Calculated properties

GeBiSe3 (No. 148) was studied in rVV10, where its shear modulus (Hill average) equals 15.40 GPa, its Young's modulus (Hill average) equals 39.58 GPa, its elastic constant C11 equals 71.35 GPa, its elastic constant C12 equals 25.51 GPa, its elastic constant C13 equals 17.36 GPa and its elastic constant C33 equals 34.42 GPa.
Experimentally, HfSe2 (P-3m1) at ambient pressure has a band gap of 1.1 eV. 1T-HfSe2 (P-3m1) (at 3 GPa) was studied in HSE06+D3(BJ), where its calculated band gap equals 0.36 eV.
Within optB86b-vdW, NbTiN (No. 129) is found to have an energy of formation of -1.24 eV/atom.
Within r2SCAN, Pb3HgSe3Te (No. 160) is found to have a hole mass (harmonic mean over directions) of 0.553 m_e.
Au3Ag3H4F2 (No. 8) was studied in HSE06, where its calculated smallest direct gap equals 1.610 eV.
Within PBEsol, TaLuO4 (No. 88) is found to have a calculated smallest direct gap of 4.323 eV.
Sr2CdO2ClBr (I4mm) was studied in r2SCAN+D3(BJ) (remark: without LO-TO splitting), where its top optical phonon equals 582 cm-1.
Within MACE-MPA-0 (machine-learned potential), TlHg2LiSe2O2 (No. 5) is found to have an energy of formation of -0.61 eV/atom.
C3ClN (No. 11) was studied in rVV10, where its bulk modulus equals 14 GPa.
Y2MgGeO6 (No. 148) was studied in PBEsol (remark: without LO-TO splitting), where its top optical phonon equals 710 cm-1.
Within HISS, InAuLi2 (No. 216) is found to have a calculated band gap of 0.00 eV.
Within BEEF-vdW, Al2Ga2SrBa (No. 99) is found to have a calculated band gap of 0.00 eV.
HgLiCsF6 (No. 156) was studied in HSE06 (remark: without LO-TO splitting), where its top optical phonon equals 494 cm-1.
Within PBEsol, CuPtNb2 (No. 139) is found to have a volume of 15.2 Å³/atom.
Within r2SCAN+D3(BJ), VMgCaI6 (No. 149) (-1% biaxial strain in the (0001) plane) (remark: without LO-TO splitting) is found to have a top optical phonon of 235 cm-1.
When unstrained CdHgC4N4S4 (I-4) is measured, the refractive index is 1.7489 (single crystal, at 656.3 nm, along c, 293 K). Within r2SCAN, CdHgC4N4S4 (No. 82) (+3% uniaxial strain along [100]) is found to have a lowest optical phonon at the zone centre (negative if imaginary) of 28.78 cm⁻¹, a mean electronic relative permittivity of 3.418 and a long-wavelength refractive index (mean over directions) of 1.849.
Experiment gives MoS2 (P63/mmc) a highest zone-centre phonon of 470 cm⁻¹ (300 K, infrared reflectivity). 3R-MoS2 (R3m) was studied in optPBE-vdW (remark: without LO-TO splitting), where its top optical phonon equals 448 cm-1.
Co7Ir (No. 225) was studied in r2SCAN+SOC, where its net moment equals 1.76 μB/atom.
In the lab, COS (R3m) shows a highest zone-centre phonon of 2004 cm⁻¹ (film, 65 K, infrared transmission at normal incidence). Within MACE-MPA-0+D3(BJ) (machine-learned potential), COS (No. 160) (at 3 GPa) (remark: without LO-TO splitting) is found to have a top optical phonon of 2007 cm-1.
MgPtPd2 (P4/mmm) was studied in LDA, where its lowest optical phonon at the zone centre (negative if imaginary) equals 133.0 cm⁻¹.
Within PBEsol, RbZnSbCl6 (P312) is found to have a lowest optical phonon at the zone centre (negative if imaginary) of 18.82 cm⁻¹, a mean electronic relative permittivity of 3.261, a long-wavelength refractive index (mean over directions) of 1.806 and a birefringence (extraordinary less ordinary index) of -0.232.
Within r2SCAN, Al3InN2As2 (No. 156) (+2.4% shear strain between [1-100] and [11-20]) is found to have a lowest optical phonon at the zone centre (negative if imaginary) of 58.71 cm⁻¹.
TlAsF6 (No. 148) was studied in LDA, where its volume equals 13.8 Å³/atom.
LuSb2O4Cl (No. 123) was studied in r2SCAN, where its energy of formation equals -2.19 eV/atom.